Computed values

Calculations on L21 Co2MnSi with MACE-MPA-0 (machine-learned potential) yield a mean atomic volume of 11 Å³ per atom. When it is measured, the volume is 11.09 Å³/atom (diffraction).